HSE run on Y2Zn2In (space group P4/mbm, no. 127) (remark: doubtful) finished: density of states within about 0.2 eV of the Fermi level = 0.590 states/eV per atom
GGA-PBEsol run on HfTi4N (space group C2/c), +2.4% biaxial strain in the (010) plane finished: calculated band gap = 0.00 eV
GGA-PBEsol run on NpNi2Ge2 (space group I4/mmm, no. 139) (remark: not the ground state) finished: lattice constant a = 3.985 Å
r²SCAN run on Ni2GaS4 (space group Fd-3m) finished: Poisson's ratio (Hill average) = 0.356, longitudinal speed of sound in a polycrystal = 5.739 km/s, transverse speed of sound in a polycrystal = 2.712 km/s, elastic Debye temperature = 357.3 K
r2SCAN+D3(BJ) run on C6H9FO4 (space group P212121) finished: volume = 8.6 Å³/atom; vs experimental value: volume = 8.98 Å³/atom (150 K, diffraction)
rev-vdW-DF2 run on Bi3SbSeTe5 (space group R3m, no. 160), external pressure of 0.5 GPa finished: volume = 32.7 Å³/atom
GGA-PBEsol run on beta-trisilicon tetranitride finished: calculated band gap = 4.17 eV; vs experimental value: Si3N4 (amorphous): band gap = 5.0 eV (stoichiometric)
r²SCAN run on Mg3Hg4STe6 (space group R3m) finished: calculated smallest direct gap = 0.469 eV
M11 run on ordered In0.5Al0.5P0.5As0.5 (space group P3m1, no. 156), +1.5% strain applied along the [1-100] axis finished: calculated smallest direct gap = 5.678 eV
GGA-PBEsol run on caesium diuranate (space group C2/m, no. 12), under biaxial strain of +2.25% in the (001) plane, other dimensions fixed finished: calculated band gap = 1.59 eV
MACE-MPA-0 (machine-learned potential) run on LuCuO3 (space group Pbcm, no. 57), under +0.75% shear between [010] and [001] finished: energy relative to the unstrained cell = 0.118 meV/atom, shear stress = 0.425 GPa
LDA run on TiMoS2Te2 (space group P-6m2), +2.25% biaxial strain in the (0001) plane (remark: doubtful: the smearing may have much effect on the result) finished: density of states within about 0.2 eV of the Fermi level = 0.651 states/eV per atom, largest spin moment on one atom = 0.000 μB
HSE run on FeSi2 (space group Cmce), -1% biaxial strain in the (010) plane finished: volume = 11.9 Å³/atom; vs experimental value: unstrained FeSi2 (Cmce): volume = 12.54 Å³/atom (diffraction)
r²SCAN run on ordered Cs0.5Rb1.5PBr5 (space group Pmm2, no. 25) finished: volume = 36.7 Å³/atom
HSE06+D3(BJ) run on C6H11NO2 (space group P-1, no. 2), +1.5% strain along the [010] axis, no transverse cell relaxation (remark: doubtful: a label or description may not fit the structure that was computed) finished: calculated band gap = 6.58 eV
r²SCAN run on Hg2GeS4 (space group I-42m) finished: mean electron mass = 0.18 m_e